When Cu3Mo2O9 in Pnma, orthorhombic is calculated with HSE06, the theoretical band gap is 3.45 eV.
We ran HSE06 on CaB2C6 in Fmm2, orthorhombic and found that its theoretical band gap is 1.02 eV.
We ran DD-RSH-CAM with spin-orbit coupling on Cd4BeTe5 in I-4, tetragonal and found that its theoretical band gap is 1.98 eV.
When Sc3MoN4 in P2/c is calculated with r²SCANh, the theoretical band gap is 1.29 eV.
When kutnohorite CaMn(CO3)2 is calculated with HSE06, the theoretical band gap is 5.52 eV.
We ran HSE06 on Bi2WO6 in C2/m and found that its theoretical band gap is 3.21 eV.
We ran r²SCAN+U+rVV10 on SnVO4 in I4_1md, tetragonal and found that its theoretical band gap is 1.22 eV.
We ran HSE06 with spin-orbit coupling on Nb3SI4Cl3 in P3m1, trigonal and found that its theoretical band gap is 1.46 eV.
We ran HSE06 on RbCaAs in P4/nmm, tetragonal and found that its theoretical band gap is 2.11 eV.
We ran HSE06 on ScInF6 in R-3, rhombohedral and found that its theoretical band gap is 8.37 eV.
When Sr2MgGa3 in Cm, monoclinic is calculated with HSE06, the theoretical band gap is 0.00 eV.
When ZrTi4N6 in Cmcm, orthorhombic is calculated with HSE06, the theoretical band gap is 0.00 eV.
Experiment gives InGaO3 (β-Ga2O3 type, C2/m) a band gap of 3.3 eV (approximate). We ran HSE06 on InGaO3 in Ibca, orthorhombic and found that its theoretical band gap is 3.03 eV.
In the lab, GeSe0.75S0.25 (alloy, Pnma) shows a band gap of 1.27 eV (nanostructure, diffuse reflectance). We ran HSE06 on ordered GeSe0.75S0.25 in P-1, triclinic and found that its theoretical band gap is 1.47 eV.
When MgAl2Se2S2 in R-3m, rhombohedral is calculated with HSE06, the theoretical band gap is 3.24 eV.
When La3AgN in Pnma, orthorhombic is calculated with HSE06, the theoretical band gap is 0.00 eV.
When MgTeO4 in P2_1/c, monoclinic is calculated with G0W0 with spin-orbit coupling, the theoretical band gap is 4.11 eV.
When Bi5TiNbWO15 in Cc, monoclinic is calculated with HSE06, the theoretical band gap is 3.25 eV.
When ordered Ag2MgIn0.125Ga0.875F7 in C2/m, monoclinic is calculated with HSE06, the theoretical band gap is 3.74 eV.
We ran HSE06 on Ca5Ge3O11 in P-1, triclinic and found that its theoretical band gap is 5.23 eV.
We ran HSE06+D3 on MgHgZn2Se4 in I-4 and found that its theoretical band gap is 2.01 eV.
We ran HSE06 on Ag2PbP2O7 in P-1 and found that its theoretical band gap is 4.00 eV.
We ran GW (G0W0@r²SCAN) on In3PTe3 in Pmn2_1, orthorhombic (start: r²SCAN) and found that its theoretical band gap is 0.69 eV.
We ran r2SCAN on AgMg15Si16O48 in Cmm2, orthorhombic and found that its theoretical band gap is 0.68 eV.
When GdCu2O4 in C2/c is calculated with r2SCAN, the theoretical band gap is 0.42 eV.
We ran r²SCAN+rVV10 on HoZrSb in I4/mmm (remark: 4f levels left out) and found that its theoretical band gap is 0.00 eV.
We ran an optimally tuned hybrid with spin-orbit coupling on orthorhombic CaZrO3 in Pnma, orthorhombic and found that its theoretical band gap is 6.37 eV.
We ran HSE06 on CaBi4O9 in P2/c, monoclinic and found that its theoretical band gap is 2.17 eV.
When Y3IrO6 in R-3, rhombohedral is calculated with HSE06, the theoretical band gap is 3.85 eV.
We ran r²SCAN+rVV10 on LaCoSb2 in P4/nmm, tetragonal and found that its theoretical band gap is 0.00 eV.
We ran HSE06 on Ag2MgSiSe2S2 in C2 and found that its theoretical band gap is 2.20 eV.
When 2H-AuAlO2 in P6_3/mmc, hexagonal is calculated with DD-r²SCANH with spin-orbit coupling, the theoretical band gap is 1.81 eV.